Calculated properties

compound & space group & system & measured & functional & remark & result \\
\hline
nickel hafnium oxide Ni$_{2}$HfO$_{4}$ & P2$_{1}$ & - & - & DFT-r2SCAN & - & magnetization M 0.00 μB per atom \\
ordered Ge$_{0.5}$Si$_{0.5}$O$_{2}$ & P1 & P1 atomic arrangement with 50% mixed pairs & - & DFT-PBE & doubtful: the cells may differ in a second way, such as a distortion that only some of them made, so their differences needn't come from the stated change & calculated density 2.819 g cm⁻³; nearest-neighbor distance averaged over all atoms 1.673 Å \\
collinsite (Ca$_{2}$MgH$_{4}$P$_{2}$O$_{10}$) & - & under biaxial strain of +2% in the (001) plane, other dimensions fixed & - & vdW-DF-C09 & - & electron effective mass 0.46 mₑ \\
T-phase AgNbO$_{3}$ & - & under biaxial strain of +2% in the (001) plane & unstrained AgNbO3 (phase not stated): band gap 2.9 eV & HSE06@PBE & - & calculated band-gap energy 2.91 eV \\
barium silicide BaSi$_{2}$ & R-3m & - & BaSi2 (P-3m1): volume 25.20 Å³/atom (diffraction) & DFT-PBEsol & - & V/N 25.5 A^3/atom \\
ordered Sn$_{0.5}$Ge$_{0.5}$O$_{2}$ & P2/c & under biaxial strain of -1.2% in the (100) plane & - & DFT-PBEsol & - & lowest ω$_{opt}$(Γ) (< 0 if imaginary) 149.7 cm-1; average ε$_{∞}$ 4.682; zero-frequency electronic refractive index (directional average) 2.164 \\
ScAlB$_{2}$N$_{4}$ & Pm & - & - & DFT-PBE & - & lowest ω$_{opt}$(Γ) (< 0 if imaginary) 84.36 cm-1; average ε$_{∞}$ 6.062; zero-frequency electronic refractive index (directional average) 2.462 \\
NiAs-type TiSe & P63/mmc & - & volume 17.06 Å³/atom (diffraction) & DFT-r2SCAN & - & V/N 17.2 A^3/atom \\
CdZnSiTe4 & Aem2 & - & - & GLLB-SC & - & hole effective mass (harmonic mean over directions) 0.337 mₑ \\
3R-MoSSe & R3m & +3% [11-20] uniaxial strain, lateral dimensions fixed & MoSSe (Janus 2H-type monolayer, P3m1): highest zone-centre phonon 441 cm⁻¹ (monolayer, 298 K, Raman) & vdW-DF2 & without LO-TO splitting & top zone-centre optical mode 383 cm-1 \\
hafnium vanadium oxide Hf$_{3}$VO$_{8}$ & C2/m & - & - & WC & - & V/N 11.7 A^3/atom \\
Sr$_{2}$MgB$_{2}$S$_{6}$ & C2/m & - & - & SevenNet-l3i5 (machine-learned potential) & - & enthalpy of formation -1.24 eV/atom \\
ordered In$_{0.5}$Ga$_{0.5}$Te & - & nanosheet & - & DFT-r2SCAN & - & hole effective mass (harmonic mean over directions) 2.637 mₑ \\
manganese nitride MnN & Fm-3m & - & MnN (θ, tetragonally distorted rocksalt, I4/mmm): ordered moment 3.3 μB (for Mn, 298 K, neutron powder diffraction) & DFT-r2SCAN & - & density of states N(E) averaged over approximately E$_{F}$ ± 0.2 eV 0.355 states/eV per atom; Fermi velocity averaged over the Fermi surface 7.444 10⁵ m/s; spin polarization near the Fermi level 41.54 %; largest local magnetic moment (spin contribution) 3.247 μ_B \\
barium lead zirconium oxide BaPbZr$_{2}$O$_{6}$ & Pmm2 & applied [001]–[100] shear of +4.5% & - & DFT-PBE & - & nearest-neighbor distance averaged over all atoms 2.176 Å; minimum first-shell distance around Pb 2.406 Å; longest Pb bond length in the first coordination shell 2.769 Å \\
platinum nickel oxide PtNiO$_{4}$ & C2/m & under biaxial strain of -2% in the (100) plane & - & PBE+D3(BJ) & - & V/N 11.0 A^3/atom \\